In the lab, ZrH2 (I4/mmm) shows a bulk modulus of 125 GPa.
Q: What does PET-MAD-S 1.6 (machine-learned potential) give for δ-zirconium dihydride (Fm-3m) (remark: doubtful: the cell is unstable against strain in DFT)?
A: The compression modulus is 95 GPa.

Task: estimate the SevenNet-0 (machine-learned potential) result for the Pd-Ni compound PdNi7 (Pmmm).
Answer: V/N 11.4 Å3/atom

In experiments on LaB6 (Pm-3m), the highest zone-centre phonon is 1242 cm⁻¹ (A1g mode, Raman).
Task: estimate the PBE result for LaB6 (Pm-3m) (remark: without LO-TO splitting).
Answer: highest-frequency Γ mode without LO–TO splitting 1259 cm^-1

Q: What does LDA (VWN) give for cubic lead titanate (starting symmetry: Pmmm)?
A: The calculated direct gap Eg,dir is 1.552 eV.

Q: What does GFN1-xTB (tight binding) give for ordered Ge0.875Si0.125 (Cmm2) ((001) in-plane biaxial strain of -1%)?
A: The strain energy is 1.978 meV atom⁻¹ and the avg. in-plane stress (+ = tension) is -1.367 GPa.

In experiments on HfO2 (Fm-3m), the volume is 11.15 Å³/atom (diffraction).
Q: What does revPBE give for cubic hafnium oxide (Fm-3m)?
A: The V/N is 11.2 Å3/atom.

Task: estimate the MACE-MPA-0 (machine-learned potential) result for TaLi2SbO6 (R-3).
Answer: softest optical mode frequency at q = 0 (negative if unstable) -74.83 cm^-1

Experimentally, unstrained CuO (monoclinic (tenorite), C2/c) has a highest zone-centre phonon of 625 cm⁻¹ (powder, 300 K, Raman spectroscopy).
Task: estimate the PET-OMAD-S (machine-learned potential) result for CuO (P42/mmc) (-0.75% biaxial strain in the (001) plane) (remark: without LO-TO splitting).
Answer: highest-frequency Γ mode without LO–TO splitting 524 cm^-1